Computed values

r2SCAN+U+rVV10 predicts that Tl₃FeI₅ [No. 72] has a bulk modulus of 19 GPa. r2SCAN meta-GGA gives Fe₂AlB₂ MAB phase a bulk modulus of 231 GPa. In experiments on it, the bulk modulus is 162.4 GPa (298 K, mechanical resonance). r2SCAN meta-GGA predicts that Ni₆GeSi [No. 123] has a bulk modulus of 227 GPa. r2SCAN meta-GGA gives AlSi4C4N [R3m] a bulk modulus of 223 GPa. r2SCAN meta-GGA gives Ra2SiO4 [P-3m1] a bulk modulus of 61 GPa. r2SCAN meta-GGA predicts that ScVCoB₆ [No. 55] has a bulk modulus of 256 GPa. r2SCAN+U gives K₄Cu₄OCl₁₀ [No. 15] a bulk modulus of 17 GPa. r2SCAN meta-GGA predicts that LaLuMgIn [F-43m] has a bulk modulus of 51 GPa. r2SCAN+rVV10 predicts that Th₂OsTe [No. 194] has a bulk modulus of 93 GPa. DFT (PBEsol) gives Re₂MnB [No. 63] a bulk modulus of 317 GPa. DFT (PBEsol) predicts that TiTaNb₃Te₂Se₆ [No. 194] has a bulk modulus of 81 GPa. r2SCAN+rVV10 gives SiAs₄Te₇ [No. 164] a bulk modulus of 38 GPa. r2SCAN meta-GGA predicts that Sr₁₁Ru₁₀O₃₃ [No. 2] has a bulk modulus of 161 GPa. r2SCAN meta-GGA predicts that TiTa₄C₄As [No. 194] has a bulk modulus of 276 GPa. r2SCAN meta-GGA predicts that CrB-type YCo has a bulk modulus of 70 GPa. r2SCAN meta-GGA predicts that LiAu₆Sn₉ [No. 156] has a bulk modulus of 73 GPa. r2SCAN meta-GGA predicts that TiMoMn₄ [No. 216] has a bulk modulus of 102 GPa. r2SCAN meta-GGA gives V2Fe3RuBeSi [Pmm2] a bulk modulus of 265 GPa. r2SCAN meta-GGA predicts that Ti₅Mn₄ [No. 148] has a bulk modulus of 67 GPa. r2SCAN meta-GGA predicts that Ti4Mn4Al [R-3] has a bulk modulus of 55 GPa. r2SCAN+U gives CuO [No. 167] a bulk modulus of 121 GPa. r2SCAN+U gives Ni₂O [No. 74] a bulk modulus of 136 GPa. r2SCAN meta-GGA gives K₂BaBi₃MnFe₅O₁₅ [No. 2] a bulk modulus of 71 GPa. r2SCAN meta-GGA predicts that Y₃MnC₄ [No. 71] has a bulk modulus of 114 GPa.